DFT results

WC predicts that GaAl3N4 (I-42m) (remark: doubtful) has a hole conductivity effective mass (directional harmonic mean) of 0.605 m0.
DFT-PBEsol predicts that delafossite InAgO2 (R-3m) (+1% biaxial strain parallel to (0001), zero out-of-plane strain) (remark: doubtful: the gap is so narrow that the bands may be inverted) has a hole conductivity effective mass (directional harmonic mean) of 0.893 m0.
DFT-r2SCAN gives marshite (CuI) a hole conductivity effective mass (directional harmonic mean) of 0.479 m0. In experiments on it, the hole mass is 1.4 m_e (γ).
DFT-PBE predicts that LiF (Fm-3m) (+1.5% uniaxial strain along [001], other dimensions held) (remark: doubtful) has a hole conductivity effective mass (directional harmonic mean) of 2.354 m0.
DFT-PBEsol predicts that delafossite ScCuO2 (R-3m) (remark: doubtful) has a hole conductivity effective mass (directional harmonic mean) of 0.876 m0.
rSCAN gives AlBNP (P3m1) (uniaxial strain ∥ [11-20]: -1%) a hole conductivity effective mass (directional harmonic mean) of 0.374 m0.
DFT-r2SCAN gives AlBaGeH (P3m1) (-2% (0001) biaxial strain) (remark: doubtful) a hole conductivity effective mass (directional harmonic mean) of 0.258 m0.
DFT-PBE gives tetragonal GeS2 (I-42d) (remark: doubtful) a hole conductivity effective mass (directional harmonic mean) of 0.655 m0.
PBEsol+D3(BJ) gives GaBPSb (P3m1) (+3% (0001) biaxial strain) a hole conductivity effective mass (directional harmonic mean) of 0.215 m0.
DFT-PBEsol gives Al2InSb3 (I-4m2) a hole conductivity effective mass (directional harmonic mean) of 0.118 m0.
GLLB-SC gives zincblende GaAs (uniaxial ε_[001] = +3%, ε⊥ = 0) a hole conductivity effective mass (directional harmonic mean) of 0.063 m0. Experiment gives unstrained GaAs (F-43m) a hole mass of 0.45 m_e (300 K).
DFT-r2SCAN predicts that minrecordite (ZnCaC2O6) has a hole conductivity effective mass (directional harmonic mean) of 2.262 m0.
mBJ predicts that 3C-SiC (F-43m) (+1% uniaxial strain along [001]) has a hole conductivity effective mass (directional harmonic mean) of 0.506 m0. In experiments on unstrained SiC (3C, F-43m), the hole mass is 0.45 m_e.
DFT (LDA) gives AlBPSb (P3m1) a hole conductivity effective mass (directional harmonic mean) of 0.287 m0.
DFT-PBEsol gives K4ZnAs2 (R-3m) (at 0.5 GPa) (remark: doubtful) a hole conductivity effective mass (directional harmonic mean) of 2.149 m0.
DFT-r2SCAN predicts that O3-CoNaO2 has a hole conductivity effective mass (directional harmonic mean) of 4.244 m0.
DFT-PBEsol predicts that zincite (ZnO) (pressurized to 2.5 GPa) has a hole conductivity effective mass (directional harmonic mean) of 0.402 m0. In the lab, ZnO (wurtzite, P63mc) at ambient pressure shows a hole mass of 0.59 m_e (single value).
DFT-PBE gives ordered Cs0.25Rb0.75F (Pm-3m) (remark: doubtful) a hole conductivity effective mass (directional harmonic mean) of 1.911 m0.
DFT (LDA) gives defect chalcopyrite Ga2CdS4 (I-4) a hole conductivity effective mass (directional harmonic mean) of 0.414 m0. As measured, Ga2CdS4 (I-4) has a hole mass of 0.59 m_e (single crystal, 10 K, analysis of measured exciton spectra).
DFT-r2SCAN gives ZnSnS2 (P-4m2) (remark: doubtful: the gap is so narrow that the bands may be inverted) a hole conductivity effective mass (directional harmonic mean) of 0.400 m0.
DFT-PBEsol predicts that zinc-blende CdTe (F-43m) (at 4 GPa) has a hole conductivity effective mass (directional harmonic mean) of 0.159 m0. Experiment gives CdTe (zincblende, F-43m) at ambient pressure a hole mass of 0.66 m_e (77 K).
DFT-r2SCAN gives rock-salt BaS (Fm-3m) (+0.75% biaxial strain in the (111) plane) a hole conductivity effective mass (directional harmonic mean) of 0.628 m0, a ΔE vs. the undeformed cell of 0.747 meV/atom and an average in-plane stress (tensile positive) of 0.543 GPa.
DFT-PBEsol predicts that ordered Al0.75In0.25Sb (P-43m) has a hole conductivity effective mass (directional harmonic mean) of 0.146 m0, a G_VRH of 26.34 GPa, a Young's modulus (Voigt–Reuss–Hill average) of 67.40 GPa, a max. Γ phonon freq. (computed cell) of 319.9 cm^-1, an excess enthalpy over a mechanical mixture of F-43m AlSb and F-43m InSb of 5.542 meV/atom and a polycrystalline Poisson's ratio ν (Hill average) of 0.280.
DFT-r2SCAN gives half-Heusler FeTaSb a hole conductivity effective mass (directional harmonic mean) of 0.922 m0.
DFT-r2SCAN predicts that BiKS2 (R-3m) (at the lattice parameters of TlBiS2) (remark: doubtful) has a hole conductivity effective mass (directional harmonic mean) of 1.666 m0.
PBE+D3(BJ) predicts that MgZn3F8 (Immm) (remark: doubtful) has a hole conductivity effective mass (directional harmonic mean) of 1.921 m0.
DFT-PBEsol gives zincblende ZnS (F-43m) (+3% biaxial strain parallel to (001), zero out-of-plane strain) a hole conductivity effective mass (directional harmonic mean) of 0.367 m0 and a ΔE vs. the undeformed cell of 14.80 meV/atom. In experiments on unstrained ZnS (zincblende, F-43m), the hole mass is 0.59 m_e (300 K).
PBE+rVV10L gives ordered Mg0.5Zn0.5O (P-4m2) (-2% (100) biaxial strain) a hole conductivity effective mass (directional harmonic mean) of 0.817 m0, a ΔE vs. the undeformed cell of 6.581 meV/atom and an average in-plane stress (tensile positive) of -4.121 GPa.
DFT-PBEsol gives ZnCdBeTe3 (P3m1) a hole conductivity effective mass (directional harmonic mean) of 0.251 m0, a G_VRH of 21.82 GPa, a Young's modulus (Voigt–Reuss–Hill average) of 56.94 GPa, a single-crystal elastic constant C11 of 77.90 GPa and a single-crystal elastic constant C12 of 31.48 GPa.
GLLB-SC gives wurtzite Si0.5Ge0.5 (P63mc) (-2.4% (0001) biaxial strain) a hole conductivity effective mass (directional harmonic mean) of 0.207 m0.
DFT-PBEsol gives rocksalt LiCl (Fm-3m) (+3.6% biaxial strain parallel to (001), zero out-of-plane strain) (remark: doubtful) a hole conductivity effective mass (directional harmonic mean) of 1.146 m0.
vdW-DF-cx gives lithium niobite (NbLiO2) (pressurized to 16 GPa) a hole conductivity effective mass (directional harmonic mean) of 0.611 m0.